Simulation summary

crystal & space group & case & theory & remark & result & observed \\
\hline
GaY$_2$Te & C2/c, monoclinic & Al incorporated on the Ga sublattice (AlGa), 1 out of 10 & PBEsol & - & substitution energy 0.50 eV & - \\
Cu$_2$NiMo & P4mm, tetragonal & (110)-oriented surface, 9.1 Å thick film & LDA & - & E$_{vac}$ − E$_F$ 4.74 eV & - \\
NbSr$_2$SbO$_7$ & Cm, monoclinic & - & r2SCAN & doubtful: the cell and its end members may not have kept one structure & mixing energy relative to Sr$_2$Nb$_2$O$_7$ and Sr$_2$Sb$_2$O$_7$ in the Cmc21 structure -13.86 meV/atom & - \\
MnRhNiAl & F-43m & - & r2SCAN & - & density of states within about 0.2 eV of the Fermi energy 0.287 states/eV per atom; avg. Fermi velocity v$_F$ 6.602 10⁵ m/s; spin polarisation of the electronic states near the Fermi level 28.17 %; maximum site-projected spin moment 3.766 μB & - \\
V$_2$Ta$_3$C$_5$ & - & (100)-oriented slab, thickness ≈ 9 Å, indexed as {211} in the underlying cubic cell, Hf substituted for the outermost Ta & PBEsol & - & density of states within about 0.2 eV of the Fermi energy 0.509 states/eV per atom & - \\
MgZr3Co2 & P4/mmm & - & PBEsol & - & net magnetization 0.24 μB per atom & - \\
LaNiAs2 & P4/nmm & (100) surface, 4.0 Å film & r2SCAN & - & average nearest-neighbor distance 2.470 Å; film thickness (nucleus to nucleus) 3.236 Å; shortest interatomic distance 2.290 Å & - \\
WLuSr$_2$O$_6$ & C2/m, monoclinic & - & AM05 & - & density of states within about 0.4 eV of the Fermi energy 0.340 states/eV per atom & - \\
tavorite NiLiSO$_4$F & - & Pb incorporated on the Li sublattice (PbLi), 1 out of 4 & r2SCAN & - & cell length a 5.233 Å; length of lattice vector b 5.590 Å; cell parameter along the c axis 7.162 Å; mean dopant–neighbour distance over the 4 closest atoms 2.488 Å; volumetric strain based on volume per atom 6.657 % & - \\
Ga$_9$Au$_2$Cu$_{10}$Mg$_3$Ca$_6$ & P2, monoclinic & dopants on mutually distant sites & HSE12s & doubtful: it includes the strain energy of another functional's geometry & binding energy E$_b$ of the defect pair (negative for attraction) -0.450 eV & - \\
NiAsO$_4$ & I4$_1$md, tetragonal & - & PBEsol+SOC & - & net magnetization 0.16 μB per atom & - \\
Ru4Al3B2 & P4/mmm & neutral Al vacancy (next to 2 Al, 4 B and 8 Ru), 36-atom cell & HSE12s & - & density of states within about 0.4 eV of the Fermi energy 0.244 states/eV per atom & - \\
AuSn & - & (110)-oriented slab, thickness ≈ 15 Å, In substituted for the outermost Sn & LDA & - & E$_{vac}$ − E$_F$ 4.61 eV & - \\
Hf5Ru6Sn & Immm & (001) surface, 20.4 Å film & r2SCAN & - & average nearest-neighbor distance 2.738 Å; film thickness (nucleus to nucleus) 18.35 Å; shortest interatomic distance 2.624 Å & - \\
In2SnBr2I2 & P-1 & neutral Sn-on-In antisite, 35-atom cell & HISS & - & theoretical largest gap near E$_F$ 1.593 eV; total magnetic moment per cell 1 μB; maximum site-projected spin moment 0.058 μB & - \\
Al$_2$InAsSb$_2$ & Imm2, orthorhombic & - & r2SCAN & - & hole effective mass m$_h$* harmonically averaged over directions 0.174 m₀ & - \\
In4GaAs4Sb & I-4m2 & (100) surface, 4.3 Å film & LDA & doubtful: it includes the strain energy of another functional's geometry & surface energy γ 0.54 J m⁻² & - \\
VTi$_4$N$_4$ & I4/m, tetragonal & - & SevenNet-l3i5 (machine-learned potential) & without LO-TO splitting & maximum zone-center phonon frequency (no LO-TO splitting) 599 1/cm & - \\
bismuth trisulfide (Bi$_2$S$_3$) & R$\bar{3}$c, rhombohedral & - & WC & - & theoretical electronic band gap 1.15 eV & Bi2S3 (orthorhombic, Pnma): band gap 1.3 eV \\
Mn2Al5Ga & Pnnm & - & MACE-MPA-0 (machine-learned potential) & - & incompressibility 94 GPa & - \\
Ga3Al5P5As3 & Cm & neutral P vacancy (site 1 of 5), 32-atom cell, from the pure elements & MACE-MPA-0 (machine-learned potential) & - & E$_f$ 3.01 eV & - \\
GaInSeTe & P6$_3$mc, hexagonal & Zn incorporated on the In sublattice (ZnIn), 1 out of 8 & DD-PBE0 & - & theoretical HOMO-LUMO gap 0.000 eV & - \\
Pd$_3$Fe$_8$Mn & Pmmm, orthorhombic & - & r2SCAN & - & density of states within about 0.4 eV of the Fermi energy 0.669 states/eV per atom; spin polarisation of the electronic states near the Fermi level -60.15 %; maximum site-projected spin moment 3.750 μB & - \\
PtTi$_2$ScN & I4/mcm, tetragonal & (100)-oriented surface, 5.7 Å thick film & r2SCAN & - & E$_{vac}$ − E$_F$ 2.98 eV & - \\
HgCdSeTe & R3m, rhombohedral & (11$\bar{2}$0)-oriented surface, 8.9 Å thick film & HSEsol & - & theoretical electronic band gap 1.52 eV & - \\
CsCNSe & Pnma, orthorhombic & (010)-oriented surface, 9.5 Å thick film & HSE12 & - & theoretical min. direct gap 4.984 eV & - \\
Al$_3$Au$_3$Se$_5$S & Cm, monoclinic & - & MACE-MPA-0 (machine-learned potential) & - & shear sound speed (polycrystalline) 1.729 km/s; θ$_D$ from the mean sound velocity 204.2 K & - \\
SnNiRh$_2$ & Fm$\bar{3}$m, cubic & - & HSE12 & - & net magnetization 0.38 μB per atom & saturation moment per atom 0.15 μB (L2_1 Heusler, 4.2 K, in 66 kOe field) \\
NiBa$_4$O$_6$ & R$\bar{3}$c, rhombohedral & neutral Ba vacancy (VBa) (6-fold site), supercell size: 44 atoms & r2SCAN & - & total magnetic moment per cell 1.931 μB; maximum site-projected spin moment 0.205 μB & - \\
Ag$_2$Pd$_4$La & I4/mmm, tetragonal & Cu incorporated on the Ag sublattice (CuAg), 1 out of 8 & HISS & - & density of states within about 0.4 eV of the Fermi energy 0.279 states/eV per atom & - \\
Y$_3$Sb$_2$S & P$\bar{3}$m1, trigonal & (10$\bar{1}$0)-oriented surface, 3.6 Å thick film & HSE06 & - & theoretical electronic band gap 0.00 eV & - \\
InFe$_2$Zr$_2$ & P4/mbm, tetragonal & - & HSE06 & - & density of states within about 0.4 eV of the Fermi energy 0.553 states/eV per atom; spin polarisation of the electronic states near the Fermi level -5.20 %; maximum site-projected spin moment 2.752 μB & - \\